First-principles data

the study of a defect in DD-RSH-CAM (with r2SCAN's lattice and size correction) run on 8H-SiC (P63mc), interstitial H finished: DD-RSH-CAM acceptor ionisation energy of the defect, measured from the valence band edge = 1.96 eV, distance of the deepest charge transition level from the closer band edge, calculated with DD-RSH-CAM = 0.93 eV, interstitial H donor level below the CBM (DD-RSH-CAM) = 0.93 eV, H⁺ interstitial formation energy for E_F at the top of the valence band (DD-RSH-CAM, chemical potential set by H₂ gas) = 1.10 eV
r²SCAN run on MnCo(101) slab (P4/mmm) finished: work function Φ = 4.7 eV
r2SCAN+rVV10 run on terbium cobaltite (Pnma) finished: formation energy = -2.7 eV/atom
HSE06+D3 run on CdSnSbP (Cc) finished: volume per atom = 28 Å^3/atom
r2SCAN+rVV10 run on Ca₅ZnO₆ (C2/m) finished: volume per atom = 13 Å^3/atom
r2SCAN+rVV10 run on Pb₅Bi₄ (C2/m), neutral V_Pb center, Pb-rich regime finished: formation energy = 0.5 eV
HSE run on Cd₂Sn₂AsP₃ (C2) finished: calculated VBM–CBM gap = 1.0 eV
HSE06+D3 run on HfSe₂S (P2₁/m) finished: formation energy = -1.3 eV/atom
r²SCAN run on wolframite indium tantalate (P2/c) (remark: without LO-TO splitting) finished: highest Γ-point phonon frequency = 820 cm⁻¹; vs lab value: highest zone-centre phonon 829 cm⁻¹ (powder, Raman scattering)
r2SCAN+U, at the ground state's structure run on strontium lanthanum gallate (P2₁2₁2₁) finished: estimated energy separation from the Ce³⁺ 5d state to the conduction band minimum = -0.15 eV
r2SCAN+U run on Y₂MnFeO₆ (P2₁/c), neutral V_Mn center finished: vacancy-induced change in total magnetic moment = 7 μB
HSE run on BaGeTeO₆ (P312) finished: volume per atom = 15 Å^3/atom
r2SCAN+rVV10 run on RbBa₂Bi₅ (Cmc2₁) finished: crystal density = 7.33 g/cm3, formation energy with respect to competing phases = 39 meV/atom, E_coh = 2.95 eV/atom
r²SCAN run on LiBS2 (I-42d) finished: formation energy = -0.9 eV/atom
r2SCAN+rVV10 run on HgInSbTe (R3m), elements: metals finished: lowest E_f (antisite pair) = 0.15 eV
HSE run on NaLaTe₂O₈ (I4̄) finished: calculated VBM–CBM gap = 4.5 eV
r2SCAN+rVV10 run on Y2Zr3Ge4 (Pnma) finished: formation energy = -1.0 eV/atom
r²SCAN run on PrRh₂Zn₄ (P4₂/mnm), neutral V_Zn center, Zn-rich regime finished: formation energy = 1.2 eV
r2SCAN+U run on CoV₃O₈ (Iba2) finished: formation energy = -2.2 eV/atom
r²SCAN run on Ag2SnTe2S (Cmc21) finished: formation energy = -0.2 eV/atom
r2SCAN+rVV10 run on LuNbGe (P4/nmm) finished: crystal density = 9.45 g/cm3, formation energy with respect to competing phases = -42 meV/atom, E_coh = 5.88 eV/atom, density of states at the Fermi level = 0.37 per eV per atom
an estimate of Ce³⁺'s light (r2SCAN+U ΔSCF and a learned potential's force constants, scaled to measurement) run on BaLa₂ZnO₅ (I4/mcm) finished: predicted energy of the 5d–4f luminescence of Ce³⁺ = 2.37 eV
r2SCAN+rVV10, against HSE06's band edges run on SbAsS₃ (Pnma), Ge_As center finished: ionization energy of the deepest defect level, measured from the nearer band edge = 0.88 eV, donor CTL below the CB minimum = 1.02 eV, E_A − E_V of the dopant = 0.88 eV
r2SCAN+D4 run on GaGeSe (R-3m) finished: magnetic moment = 0.0 μ_B/atom
r²SCAN run on TaMnGe (P-62m), neutral Mn vacancy finished: vacancy-induced change in total magnetic moment = 3.27 μB
r2SCAN+rVV10 run on Sr₂FeTaO₆ (C2/m) finished: electron effective mass m* = 3.11 mₑ
r2SCAN+rVV10 run on Na3Os4O12 (Im-3), (100) surface finished: E_surf = 1.3 J m-2
r²SCAN run on Fe₂Ni₅Ga (Fmmm) finished: rigidity modulus = 84 GPa, tensile modulus = 220 GPa
r²SCAN run on Sc₆Ga₂O(100) slab (Fm3̄m) finished: molecular H₂ adsorption energy (DFT, r2SCAN) = -0.19 eV
HSE06+D3 run on MgHg₂Cd₂Te₅ (I4̄m2) finished: calculated VBM–CBM gap = 1.2 eV
r2SCAN+D4 run on copper (Fm3̄m) finished: bulk modulus = 172 GPa; vs lab value: bulk modulus 140 GPa (cold-drawn)
r2SCAN+rVV10 run on Mg₈Cd₁₆Zn₇CrSe₃₂ (C2) finished: rigidity modulus = 17 GPa, tensile modulus = 46 GPa